PBE predicts that rhombohedral BiFeO₃ has an a-axis lattice constant of 5.620 Å, a unit-cell edge length c of 14.03 Å, a D_calc of 8.119 g/cm³ and a mean NN distance of 2.022 Å. When it is measured, a = 5.57, c = 13.9 Å (rhombohedrally distorted perovskite, 298 K, hexagonal axes) and the density is 8.37 g/cm³.

r²SCAN predicts that In (No. 139) (remark: doubtful: the cell's symmetry or starting geometry may have kept it from a lower structure) has an a-axis lattice constant of 3.411 Å, a unit-cell edge length c of 4.530 Å and a mean NN distance of 3.308 Å. Experimentally, it has a = 4.598 Å (tetragonal, 298 K, face-centred cell).

PBE gives CoRu₃Si₄ (No. 6) (+0.75% uniaxial deformation along [100]) an a-axis lattice constant of 5.728 Å, a unit-cell parameter b of 2.951 Å, a unit-cell edge length c of 6.273 Å, a D_calc of 7.430 g/cm³, a mean NN distance of 2.402 Å and a minimum first-shell distance around Co of 2.353 Å.

PBEsol gives ZnIn₂SiO₆ (No. 123) an a-axis lattice constant of 3.667 Å, a unit-cell edge length c of 7.593 Å, a D_calc of 6.814 g/cm³ and a mean NN distance of 1.946 Å.

PBE gives NaFeO₂ (No. 12) an a-axis lattice constant of 5.374 Å, a unit-cell parameter b of 3.013 Å, a unit-cell edge length c of 5.667 Å, a D_calc of 4.236 g/cm³, a mean NN distance of 2.128 Å and a cell angle beta (conventional cell) of 108.7 °. In experiments on NaFeO2 (phase not stated), the density is 4.05 g/cm³.

r²SCAN predicts that Na₂H₃CO₄F (No. 11) has an a-axis lattice constant of 5.019 Å, a unit-cell parameter b of 6.189 Å, a unit-cell edge length c of 7.105 Å, a D_calc of 2.264 g/cm³, a mean NN distance of 1.359 Å and a cell angle beta (conventional cell) of 106.8 °.

PBE+D3(BJ) predicts that GeS₂ (No. 137) (ε_biax = -1.5% in the (001) plane) has an a-axis lattice constant of 3.431 Å, a unit-cell edge length c of 10.96 Å, a D_calc of 3.520 g/cm³, a mean NN distance of 2.237 Å, a minimum first-shell distance around S of 2.237 Å and a longest S bond length in the first coordination shell of 2.237 Å. Experimentally, unstrained GeS2 (P42/nmc) has a = 3.469, c = 10.975 Å (powder, Rietveld refinement). Experimentally, unstrained GeS2 (orthorhombic, Fdd2) has a density of 3.01 g/cm³ (298 K).

PBEsol gives Sn2Ge3Si3 (Cm) (+2% uniaxial strain along [100]) an a-axis lattice constant of 13.77 Å, a unit-cell parameter b of 4.089 Å, a unit-cell edge length c of 7.087 Å, a D_calc of 4.565 g/cm³, a mean NN distance of 2.456 Å and a minimum first-shell distance around Ge of 2.418 Å.